{"compound": "epsilon-InSe", "system": "two-dimensional crystal, 1 layer", "experiment": "InSe (P-6m2): optical gap 1.9 eV (film, 2 layers, 300 K, photoluminescence)", "method": "optB88-vdW", "calculated smallest valence-to-conduction band gap at the same k-point [eV]": 1.613}
{"compound": "MgIn8", "system": "(001)-oriented film, about 10 Å thick, with Al for the outermost In", "method": "GAM", "remark": "doubtful", "DOS near E_F (about ±0.2 eV) [states/eV per atom]": 0.394}
{"compound": "TiTaNiAu", "space_group": "P4mm", "system": "(110) surface, 4.5 Å film", "method": "r²SCAN", "work function Φ [eV]": 4.36}
{"compound": "LiCaSb", "space_group": "Pnma, no. 62", "system": "(001) surface plane, 16.4 Å film", "method": "PBEsol", "ionization potential (IP) [eV]": 2.68}
{"compound": "InGa3P2As2", "space_group": "Amm2", "system": "Sn substituting for As, 1 in 8", "method": "HSE06", "remark": "doubtful: it includes the strain energy of another functional's geometry", "substitutional energy [eV]": 2.16}
{"compound": "LuCuIn", "space_group": "P-62m", "system": "(10-10) surface, 12.6 Å film", "method": "AM05", "work function Φ [eV]": 3.01}
{"compound": "LiAgCu4Ga2S8", "space_group": "Amm2, no. 38", "method": "PET-OMat-S (machine-learned potential)", "E_form [eV/atom]": -0.44}
{"compound": "CaCdPb", "space_group": "P-62m", "system": "(10-10) surface, 6.7 Å film", "method": "r²SCAN", "mean NN distance [Å]": 3.067, "geometric slab thickness excluding atomic radii [Å]": 5.399, "minimum distance between any two atoms [Å]": 2.937}
{"compound": "Zn2GeSiP4", "space_group": "I-4, no. 82", "system": "B_Si defect, 1 in 4", "method": "LDA", "remark": "doubtful: it includes the strain energy of another functional's geometry", "substitutional energy [eV]": 1.13}
{"compound": "FeCoNi2", "space_group": "P-3m1, no. 164", "method": "SevenNet-0 (machine-learned potential)", "lowest optical phonon frequency at Γ (imaginary shown as negative) [1/cm]": 100.8}
{"compound": "Hf5Te4", "space_group": "I4/m, no. 87", "system": "Ag_Hf defect (13-fold site), 1 in 15", "method": "HSE06", "substitutional energy [eV]": 1.60}
{"compound": "Ca2Ti2SnO8", "space_group": "C2/m", "system": "(100) surface, 10.4 Å film", "method": "PBEsol", "ionization potential (IP) [eV]": 3.86}
{"compound": "PtPdAgGa", "space_group": "P4mm, no. 99", "method": "MS-PBEl", "DOS near E_F (about ±0.4 eV) [states/eV per atom]": 0.260}
{"compound": "MgCdHg2Te4", "space_group": "R3m", "system": "(11-20) surface, 11.5 Å film", "method": "HSE06", "surface energy σ [J/m^2]": 0.21}
{"compound": "Ti2C", "system": "(100)-oriented film, about 10 Å thick", "method": "PBEsol", "DOS near E_F (about ±0.2 eV) [states/eV per atom]": 0.912}
{"compound": "Na2MgSnSe4", "space_group": "I-4, no. 82", "system": "(100) surface plane, 17.2 Å film", "method": "HSE06", "electron affinity χ [eV]": 3.92}
{"compound": "HgPtCl6", "space_group": "C2/m, no. 12", "system": "two-dimensional crystal, 2 layers", "method": "r²SCAN", "ionization potential (IP) [eV]": 6.93}
{"compound": "Mg2Ni10AsP3", "space_group": "C2, no. 5", "method": "HSE03", "DOS near E_F (about ±0.4 eV) [states/eV per atom]": 0.416}
{"compound": "Sc2In2Al2GaN7", "space_group": "Cm, no. 8", "method": "HSE06", "remark": "doubtful: the cell and its end members may not have kept one structure", "E_mix (ref. Sc2In2Ga3N7 and Sc2In2Al3N7, both Cm) [meV atom⁻¹]": 1.610}
{"compound": "Fe2Al", "space_group": "I4_1/amd, no. 141", "system": "(110) surface plane, 3.8 Å film", "method": "r2SCAN+rVV10", "DOS near E_F (about ±0.2 eV) [states/eV per atom]": 0.712, "maximum local spin moment [μB]": 2.987}
{"compound": "Sc3GaAlN5", "space_group": "R3m, no. 160", "system": "C_N defect (site 4 of 5), 1 in 20", "method": "r²SCAN", "substitutional energy [eV]": 3.87}
{"compound": "YRhPtSi2", "space_group": "I-4m2", "system": "neutral Si-on-Rh antisite, 25-atom cell", "method": "PBEsol", "DOS near E_F (about ±0.4 eV) [states/eV per atom]": 0.447}
{"compound": "InGaAsSb", "space_group": "P222_1, no. 17", "system": "(110) surface plane, 17.3 Å film", "method": "r2SCAN+rVV10+SOC", "remark": "doubtful: it includes the strain energy of another functional's geometry", "surface energy σ [J/m^2]": 0.60}
{"compound": "Bi3AsSe2", "space_group": "C2/c", "system": "neutral Se vacancy (site 2 of 2), 36-atom cell, from the pure elements", "method": "r²SCAN", "remark": "doubtful: the cells may differ in a second way, such as a distortion that only some of them made, so their differences needn't come from the stated change", "formation energy [eV]": -0.53}
{"compound": "CaS2C2O6F6", "space_group": "R-3, no. 148", "system": "two-dimensional crystal, 1 layer", "method": "mBEEF", "effective mass of electrons [m₀]": 0.71}
{"compound": "V3Fe", "space_group": "Pm-3n", "system": "Ni substituting for Fe, 1 in 8", "method": "HSE06", "DOS near E_F (about ±0.4 eV) [states/eV per atom]": 0.513}
{"compound": "GdCuGe", "space_group": "P6_3/mmc, no. 194", "method": "PET-OMat-S (machine-learned potential)", "lowest optical phonon frequency at Γ (imaginary shown as negative) [1/cm]": -42.05}
{"compound": "CrRu3", "space_group": "P-6m2", "system": "(11-20) surface, 6.7 Å film", "method": "r²SCAN", "surface energy σ [J/m^2]": 3.13}
{"compound": "Au5Ag2Cu", "space_group": "C2/m, no. 12", "method": "vdW-DF", "DOS near E_F (about ±0.4 eV) [states/eV per atom]": 0.277}
{"compound": "Ba2IrO4", "space_group": "I4/mmm, no. 139", "system": "Rb_Ba defect, 1 in 10", "method": "r²SCAN", "substitutional energy [eV]": 3.11}
{"compound": "LaY2In6", "space_group": "P6/mmm", "system": "(10-10) surface, 7.4 Å film", "method": "HSE06", "remark": "doubtful", "DOS near E_F (about ±0.2 eV) [states/eV per atom]": 0.518}
{"compound": "Ca3Mg4La", "space_group": "P4/mmm, no. 123", "method": "PBEsol", "remark": "without LO-TO splitting", "highest phonon wavenumber at q = 0 (without LO–TO splitting) [1/cm]": 206}